{"compound": "tetragonal BaSe2S", "space_group": "P-421m, No. 113", "method": "DFT (r2SCAN)", "phononic thermal conductivity κ_ph parallel to the crystallographic a axis at 300 K from the BTE at the r2SCAN level [W m⁻¹ K⁻¹]": 1.12, "κ_lat,b (300 K, BTE, r2SCAN) [W m⁻¹ K⁻¹]": 1.12, "lattice thermal conductivity along the c axis at 300 K (BTE, r2SCAN) [W m⁻¹ K⁻¹]": 0.98, "MFP below which phonons contribute 50% of κ_lat at 300 K (r²SCAN, BTE) [nm]": 13.1, "average LTC at 300 K excluding isotope scattering, from r2SCAN Boltzmann transport calculations [W m⁻¹ K⁻¹]": 1.08, "four-phonon (4ph) share of scattering among the phonons responsible for heat transport at 300 K from the Peierls–Boltzmann equation in r2SCAN [%]": 10.6}
{"compound": "farringtonite (Mg3P2O8)", "method": "DFT (r2SCAN)", "phononic thermal conductivity κ_ph parallel to the crystallographic a axis at 300 K from the BTE at the r2SCAN level [W m⁻¹ K⁻¹]": 9.55, "κ_lat,b (300 K, BTE, r2SCAN) [W m⁻¹ K⁻¹]": 5.68, "lattice thermal conductivity along the c axis at 300 K (BTE, r2SCAN) [W m⁻¹ K⁻¹]": 8.86, "MFP below which phonons contribute 50% of κ_lat at 300 K (r²SCAN, BTE) [nm]": 26.7, "average LTC at 300 K excluding isotope scattering, from r2SCAN Boltzmann transport calculations [W m⁻¹ K⁻¹]": 7.64, "four-phonon (4ph) share of scattering among the phonons responsible for heat transport at 300 K from the Peierls–Boltzmann equation in r2SCAN [%]": 8.1}
{"compound": "tetragonal InCuGeSe4", "space_group": "I-4, No. 82", "method": "r2SCAN+rVV10", "phononic thermal conductivity κ_ph parallel to the crystallographic a axis at 300 K from the BTE at the r2SCAN level [W m⁻¹ K⁻¹]": 4.00, "κ_lat,b (300 K, BTE, r2SCAN) [W m⁻¹ K⁻¹]": 4.00, "lattice thermal conductivity along the c axis at 300 K (BTE, r2SCAN) [W m⁻¹ K⁻¹]": 6.16, "MFP below which phonons contribute 50% of κ_lat at 300 K (r²SCAN, BTE) [nm]": 83.2, "average LTC at 300 K excluding isotope scattering, from r2SCAN Boltzmann transport calculations [W m⁻¹ K⁻¹]": 4.79, "four-phonon (4ph) share of scattering among the phonons responsible for heat transport at 300 K from the Peierls–Boltzmann equation in r2SCAN [%]": 13.3}
{"compound": "tetragonal Cu2S", "space_group": "P43212, No. 96", "method": "DFT (r2SCAN)", "phononic thermal conductivity κ_ph parallel to the crystallographic a axis at 300 K from the BTE at the r2SCAN level [W m⁻¹ K⁻¹]": 1.19, "κ_lat,b (300 K, BTE, r2SCAN) [W m⁻¹ K⁻¹]": 1.19, "lattice thermal conductivity along the c axis at 300 K (BTE, r2SCAN) [W m⁻¹ K⁻¹]": 0.89, "MFP below which phonons contribute 50% of κ_lat at 300 K (r²SCAN, BTE) [nm]": 12.3, "average LTC at 300 K excluding isotope scattering, from r2SCAN Boltzmann transport calculations [W m⁻¹ K⁻¹]": 1.10, "four-phonon (4ph) share of scattering among the phonons responsible for heat transport at 300 K from the Peierls–Boltzmann equation in r2SCAN [%]": 16.8, "experiment": "Cu2S (phase not stated): thermal conductivity = 0.00418 W/(cm K) (293.2 K), thermal conductivity = 0.00418 W/(cm K) (293.2 K, electrical conductivity 370 S/cm)"}
{"compound": "trigonal NiNdBr", "space_group": "P-3m1, No. 164", "method": "r2SCAN+rVV10", "phononic thermal conductivity κ_ph parallel to the crystallographic a axis at 300 K from the BTE at the r2SCAN level [W m⁻¹ K⁻¹]": 4.87, "κ_lat,b (300 K, BTE, r2SCAN) [W m⁻¹ K⁻¹]": 4.87, "lattice thermal conductivity along the c axis at 300 K (BTE, r2SCAN) [W m⁻¹ K⁻¹]": 0.80, "MFP below which phonons contribute 50% of κ_lat at 300 K (r²SCAN, BTE) [nm]": 20.6, "average LTC at 300 K excluding isotope scattering, from r2SCAN Boltzmann transport calculations [W m⁻¹ K⁻¹]": 3.55, "four-phonon (4ph) share of scattering among the phonons responsible for heat transport at 300 K from the Peierls–Boltzmann equation in r2SCAN [%]": 7.0}
{"compound": "tetragonal InRbTe2", "space_group": "I4/mcm, No. 140", "method": "DFT (r2SCAN)", "phononic thermal conductivity κ_ph parallel to the crystallographic a axis at 300 K from the BTE at the r2SCAN level [W m⁻¹ K⁻¹]": 0.69, "κ_lat,b (300 K, BTE, r2SCAN) [W m⁻¹ K⁻¹]": 0.69, "lattice thermal conductivity along the c axis at 300 K (BTE, r2SCAN) [W m⁻¹ K⁻¹]": 2.09, "MFP below which phonons contribute 50% of κ_lat at 300 K (r²SCAN, BTE) [nm]": 10.9, "average LTC at 300 K excluding isotope scattering, from r2SCAN Boltzmann transport calculations [W m⁻¹ K⁻¹]": 1.17, "four-phonon (4ph) share of scattering among the phonons responsible for heat transport at 300 K from the Peierls–Boltzmann equation in r2SCAN [%]": 16.5}
{"compound": "hexagonal CrZnLa3S7", "space_group": "P63, No. 173", "method": "DFT (r2SCAN)", "remark": "without scattering by spins", "phononic thermal conductivity κ_ph parallel to the crystallographic a axis at 300 K from the BTE at the r2SCAN level [W m⁻¹ K⁻¹]": 1.47, "κ_lat,b (300 K, BTE, r2SCAN) [W m⁻¹ K⁻¹]": 1.47, "lattice thermal conductivity along the c axis at 300 K (BTE, r2SCAN) [W m⁻¹ K⁻¹]": 3.19, "average LTC at 300 K excluding isotope scattering, from r2SCAN Boltzmann transport calculations [W m⁻¹ K⁻¹]": 2.07, "κ_L along the highest-κ direction at 300 K (r2SCAN, BTE) [W m⁻¹ K⁻¹]": 3.19}
{"compound": "hexagonal CdSe", "method": "r2SCAN+rVV10", "phononic thermal conductivity κ_ph parallel to the crystallographic a axis at 300 K from the BTE at the r2SCAN level [W m⁻¹ K⁻¹]": 5.12, "κ_lat,b (300 K, BTE, r2SCAN) [W m⁻¹ K⁻¹]": 5.12, "lattice thermal conductivity along the c axis at 300 K (BTE, r2SCAN) [W m⁻¹ K⁻¹]": 5.60, "MFP below which phonons contribute 50% of κ_lat at 300 K (r²SCAN, BTE) [nm]": 69.6, "average LTC at 300 K excluding isotope scattering, from r2SCAN Boltzmann transport calculations [W m⁻¹ K⁻¹]": 5.38, "four-phonon (4ph) share of scattering among the phonons responsible for heat transport at 300 K from the Peierls–Boltzmann equation in r2SCAN [%]": 45.2, "experiment": "thermal conductivity = 6.2 W/(m K) (hexagonal, point group 6mm, single crystal, in the basal plane, 293 K), thermal conductivity = 6.9 W/(m K) (hexagonal, point group 6mm, single crystal, along c, 293 K)"}
{"compound": "tetragonal AlMg2AgS4", "space_group": "I-42m, No. 121", "method": "r2SCAN+rVV10", "phononic thermal conductivity κ_ph parallel to the crystallographic a axis at 300 K from the BTE at the r2SCAN level [W m⁻¹ K⁻¹]": 3.79, "κ_lat,b (300 K, BTE, r2SCAN) [W m⁻¹ K⁻¹]": 3.79, "lattice thermal conductivity along the c axis at 300 K (BTE, r2SCAN) [W m⁻¹ K⁻¹]": 3.77, "MFP below which phonons contribute 50% of κ_lat at 300 K (r²SCAN, BTE) [nm]": 41.5, "average LTC at 300 K excluding isotope scattering, from r2SCAN Boltzmann transport calculations [W m⁻¹ K⁻¹]": 3.83, "four-phonon (4ph) share of scattering among the phonons responsible for heat transport at 300 K from the Peierls–Boltzmann equation in r2SCAN [%]": 22.6}
{"compound": "tetragonal HgCuAgSiS4", "space_group": "I-4, No. 82", "method": "r2SCAN+rVV10", "phononic thermal conductivity κ_ph parallel to the crystallographic a axis at 300 K from the BTE at the r2SCAN level [W m⁻¹ K⁻¹]": 0.83, "κ_lat,b (300 K, BTE, r2SCAN) [W m⁻¹ K⁻¹]": 0.83, "lattice thermal conductivity along the c axis at 300 K (BTE, r2SCAN) [W m⁻¹ K⁻¹]": 0.47, "MFP below which phonons contribute 50% of κ_lat at 300 K (r²SCAN, BTE) [nm]": 10.0, "average LTC at 300 K excluding isotope scattering, from r2SCAN Boltzmann transport calculations [W m⁻¹ K⁻¹]": 0.71, "four-phonon (4ph) share of scattering among the phonons responsible for heat transport at 300 K from the Peierls–Boltzmann equation in r2SCAN [%]": 30.7}
{"compound": "Cu2FeSnTe4", "space_group": "I-42m", "method": "DFT (r2SCAN)", "remark": "without scattering by electrons or spins", "phononic thermal conductivity κ_ph parallel to the crystallographic a axis at 300 K from the BTE at the r2SCAN level [W m⁻¹ K⁻¹]": 10.11, "κ_lat,b (300 K, BTE, r2SCAN) [W m⁻¹ K⁻¹]": 10.11, "lattice thermal conductivity along the c axis at 300 K (BTE, r2SCAN) [W m⁻¹ K⁻¹]": 9.28, "average LTC at 300 K excluding isotope scattering, from r2SCAN Boltzmann transport calculations [W m⁻¹ K⁻¹]": 10.03, "κ_L along the highest-κ direction at 300 K (r2SCAN, BTE) [W m⁻¹ K⁻¹]": 10.11}
{"compound": "trigonal PdSrTeO6", "space_group": "P312, No. 149", "method": "DFT (r2SCAN)", "phononic thermal conductivity κ_ph parallel to the crystallographic a axis at 300 K from the BTE at the r2SCAN level [W m⁻¹ K⁻¹]": 12.47, "κ_lat,b (300 K, BTE, r2SCAN) [W m⁻¹ K⁻¹]": 12.47, "lattice thermal conductivity along the c axis at 300 K (BTE, r2SCAN) [W m⁻¹ K⁻¹]": 4.77, "MFP below which phonons contribute 50% of κ_lat at 300 K (r²SCAN, BTE) [nm]": 33.7, "average LTC at 300 K excluding isotope scattering, from r2SCAN Boltzmann transport calculations [W m⁻¹ K⁻¹]": 10.08, "four-phonon (4ph) share of scattering among the phonons responsible for heat transport at 300 K from the Peierls–Boltzmann equation in r2SCAN [%]": 4.8}
{"compound": "AlDyO3 perovskite", "method": "DFT (r2SCAN)", "phononic thermal conductivity κ_ph parallel to the crystallographic a axis at 300 K from the BTE at the r2SCAN level [W m⁻¹ K⁻¹]": 9.68, "κ_lat,b (300 K, BTE, r2SCAN) [W m⁻¹ K⁻¹]": 12.34, "lattice thermal conductivity along the c axis at 300 K (BTE, r2SCAN) [W m⁻¹ K⁻¹]": 11.86, "MFP below which phonons contribute 50% of κ_lat at 300 K (r²SCAN, BTE) [nm]": 91.8, "average LTC at 300 K excluding isotope scattering, from r2SCAN Boltzmann transport calculations [W m⁻¹ K⁻¹]": 11.38, "four-phonon (4ph) share of scattering among the phonons responsible for heat transport at 300 K from the Peierls–Boltzmann equation in r2SCAN [%]": 4.9}
{"compound": "tetragonal AlGa2As3", "space_group": "I-4m2, No. 119", "method": "r2SCAN+rVV10", "phononic thermal conductivity κ_ph parallel to the crystallographic a axis at 300 K from the BTE at the r2SCAN level [W m⁻¹ K⁻¹]": 39.72, "κ_lat,b (300 K, BTE, r2SCAN) [W m⁻¹ K⁻¹]": 39.72, "lattice thermal conductivity along the c axis at 300 K (BTE, r2SCAN) [W m⁻¹ K⁻¹]": 27.89, "MFP below which phonons contribute 50% of κ_lat at 300 K (r²SCAN, BTE) [nm]": 347.8, "average LTC at 300 K excluding isotope scattering, from r2SCAN Boltzmann transport calculations [W m⁻¹ K⁻¹]": 36.35, "four-phonon contribution to the total scattering rate of heat-carrying phonons at 300 K (dispersion-corrected r2SCAN) [%]": 9.9}
{"compound": "cubic Ca2Si", "method": "DFT (r2SCAN)", "phononic thermal conductivity κ_ph parallel to the crystallographic a axis at 300 K from the BTE at the r2SCAN level [W m⁻¹ K⁻¹]": 8.94, "κ_lat,b (300 K, BTE, r2SCAN) [W m⁻¹ K⁻¹]": 8.94, "lattice thermal conductivity along the c axis at 300 K (BTE, r2SCAN) [W m⁻¹ K⁻¹]": 8.94, "MFP below which phonons contribute 50% of κ_lat at 300 K (r²SCAN, BTE) [nm]": 38.7, "average LTC at 300 K excluding isotope scattering, from r2SCAN Boltzmann transport calculations [W m⁻¹ K⁻¹]": 9.16, "four-phonon (4ph) share of scattering among the phonons responsible for heat transport at 300 K from the Peierls–Boltzmann equation in r2SCAN [%]": 5.3}
{"compound": "alpha-GeSe", "method": "r2SCAN+D4", "phononic thermal conductivity κ_ph parallel to the crystallographic a axis at 300 K from the BTE at the r2SCAN level [W m⁻¹ K⁻¹]": 1.46, "κ_lat,b (300 K, BTE, r2SCAN) [W m⁻¹ K⁻¹]": 9.37, "lattice thermal conductivity along the c axis at 300 K (BTE, r2SCAN) [W m⁻¹ K⁻¹]": 3.80, "four-phonon (4ph) share of scattering among the phonons responsible for heat transport at 300 K from the Peierls–Boltzmann equation in r2SCAN [%]": 11.0, "MFP below which phonons contribute 50% of κ_lat at 300 K (r²SCAN, BTE) [nm]": 25.1, "average LTC at 300 K excluding isotope scattering, from r2SCAN Boltzmann transport calculations [W m⁻¹ K⁻¹]": 5.13, "experiment": "thermal conductivity = 2.5 W/(m K) (300 K), thermal conductivity = 1.8 W/(m K) (polycrystal, 300 K)"}